Calculated properties

| crystal | space group | case | method | result | measured |
|---|---|---|---|---|---|
| orthorhombic MgZn2O3 | No. 36 | - | GGA-PBEsol | length of lattice vector a 3.261 Å; cell length b 16.83 Å; c 5.186 Å; D_calc 4.739 g/cm^3; avg. NN distance r_NN 1.969 Å; minimum first-shell coordination distance d_min of Zn 1.968 Å | - |
| GdNiGa2 | Cmmm | - | GGA-PBE | length of lattice vector a 4.145 Å; cell length b 17.52 Å; c 4.099 Å; D_calc 7.931 g/cm^3; avg. NN distance r_NN 2.577 Å | - |
| orthorhombic Nb2VN3 | No. 71 | under 4.5 GPa pressure | GGA-PBEsol | length of lattice vector a 3.014 Å; cell length b 4.289 Å; c 9.061 Å; D_calc 7.903 g/cm^3; avg. NN distance r_NN 2.106 Å; minimum first-shell coordination distance d_min of V 2.065 Å | - |
| trigonal CaCd2As2 | No. 164 | (0001)-plane biaxial strain: -1.5% | GGA-PBE | length of lattice vector a 4.385 Å; c 7.303 Å; D_calc 5.663 g/cm^3; avg. NN distance r_NN 2.781 Å; minimum first-shell coordination distance d_min of Ca 3.058 Å; distance from Ca to its farthest first-shell neighbor 3.058 Å | unstrained CaCd2As2 (CaAl2Si2 type, P-3m1): density = 5.74 g/cm³ (X-ray density, X-ray diffraction); unstrained CaCd2As2 (P-3m1): a = 4.391, c = 7.184 Å |
| Cu2InAlO4 | P-3m1 | - | GGA-PBEsol | length of lattice vector a 3.061 Å; c 11.52 Å; D_calc 5.915 g/cm^3; avg. NN distance r_NN 1.891 Å | - |
| monoclinic Si4GeCSn2 | No. 8 | (001)-plane biaxial strain: +1.5% | r2SCAN meta-GGA | length of lattice vector a 14.69 Å; cell length b 3.926 Å; c 6.696 Å; D_calc 4.245 g/cm^3; avg. NN distance r_NN 2.219 Å; minimum first-shell coordination distance d_min of C 1.940 Å | - |
| MnInAl | Fmmm | -2.4% biaxial strain in the (010) plane | GGA-PBEsol | length of lattice vector a 5.399 Å; cell length b 8.477 Å; c 8.926 Å; D_calc 6.399 g/cm^3; avg. NN distance r_NN 2.558 Å; minimum first-shell coordination distance d_min of In 2.632 Å | - |
| monoclinic Ca4CrO6 | No. 15 | - | PBE+U | length of lattice vector a 9.163 Å; cell length b 9.244 Å; c 6.589 Å; conventional unit-cell parameter β 90.90 deg | - |
| monoclinic Cs4Rb2Mn2O7 | No. 14 | - | PBE+U | length of lattice vector a 7.204 Å; cell length b 9.852 Å; c 12.26 Å; conventional unit-cell parameter β 125.0 deg | - |
| monoclinic ordered Sc0.5In0.5N | No. 6 | uniaxial [100] strain of -1.5% | GGA-PBEsol | length of lattice vector a 5.517 Å; cell length b 3.256 Å; c 7.882 Å; D_calc 6.607 g/cm^3; avg. NN distance r_NN 2.239 Å; minimum first-shell coordination distance d_min of N 2.190 Å | - |
| V2GaN MAX phase | - | uniaxial [0001] strain of +1% | GGA-PBE | length of lattice vector a 2.913 Å; c 12.90 Å; D_calc 6.507 g/cm^3; avg. NN distance r_NN 2.181 Å; minimum first-shell coordination distance d_min of N 2.002 Å; distance from N to its farthest first-shell neighbor 2.002 Å | unstrained V2GaN (Cr2AlC type, P63/mmc): c = 12.93 Å |
| Ba2NdSbO6 | R-3 | - | GGA-PBEsol | length of lattice vector a 6.054 Å; c 14.69 Å; D_calc 6.802 g/cm^3; avg. NN distance r_NN 2.191 Å; minimum first-shell coordination distance d_min of Ba 2.788 Å; distance from Ba to its farthest first-shell neighbor 3.274 Å | - |
| tetragonal ordered Ba0.5Sr0.5ZrO3 | No. 123 | (001)-plane biaxial strain: +2.4% | r2SCAN meta-GGA | length of lattice vector a 4.279 Å; c 8.265 Å; D_calc 5.525 g/cm^3; avg. NN distance r_NN 2.272 Å; minimum first-shell coordination distance d_min of Sr 2.940 Å; distance from Sr to its farthest first-shell neighbor 3.025 Å | - |
| tetragonal ordered BaZr0.5Ti0.5O3 | No. 123 | under 16 GPa pressure | GGA-PBEsol | length of lattice vector a 3.997 Å; c 7.931 Å; D_calc 6.680 g/cm^3; avg. NN distance r_NN 2.121 Å; minimum first-shell coordination distance d_min of Ba 2.766 Å; distance from Ba to its farthest first-shell neighbor 2.865 Å | - |
| PtSSe | P3m1 | +2% uniaxial strain along [1-100] | PBE+D3(BJ) | length of lattice vector a 3.726 Å; c 18.69 Å; D_calc 9.173 g/cm^3; avg. NN distance r_NN 2.456 Å; minimum first-shell coordination distance d_min of S 2.419 Å; distance from S to its farthest first-shell neighbor 2.449 Å | - |
| orthorhombic Ti2GeO6 | No. 21 | uniaxial [100] strain of +1.2% | GGA-PBEsol | length of lattice vector a 5.727 Å; cell length b 9.655 Å; c 6.137 Å; D_calc 2.587 g/cm^3; avg. NN distance r_NN 1.771 Å; minimum first-shell coordination distance d_min of Ge 1.743 Å | - |